DFT-r2SCAN run on HP-SnPtLa finished: volume per atom = 24 Å3/atom; vs lab value: SnPtLa (Pnma): volume 23.63 Å³/atom (diffraction)
DFT-r2SCAN run on ordered Hf0.5Zr2.5C2 (C2/m, No. 12) finished: volume per atom = 16 Å3/atom
DFT-r2SCAN run on CdAg2O4 (I41/a, No. 88) finished: volume per atom = 12 Å3/atom
r2SCAN+rVV10 run on ReZn3Hg8Te12 (P1, No. 1) finished: volume per atom = 32 Å3/atom
DFT-HSE06 run on CuZn2InSe4 (I-42m) finished: volume per atom = 24 Å3/atom
DFT (LDA) run on Zr6P2O (C2/m, No. 12) finished: volume per atom = 17 Å3/atom
r2SCAN+rVV10 run on NaTiCO7P (P21, No. 4) finished: volume per atom = 13 Å3/atom
r2SCAN+rVV10 run on TlHg6 (P4/mmm, No. 123) finished: volume per atom = 27 Å3/atom
DFT-r2SCAN run on clinoenstatite (MgSiO3) finished: volume per atom = 10 Å3/atom; vs lab value: volume 10.39 Å³/atom (diffraction)
DFT-r2SCAN run on TiZnF6 (R-3, No. 148) finished: volume per atom = 13 Å3/atom
DFT-r2SCAN run on alpha-quartz-type BeF2 finished: volume per atom = 11 Å3/atom; vs lab value: volume 11.21 Å³/atom (100 K, diffraction)
r2SCAN+rVV10 run on CS14 (R-3m, No. 166) finished: volume per atom = 25 Å3/atom; vs lab value: volume 25.30 Å³/atom (diffraction)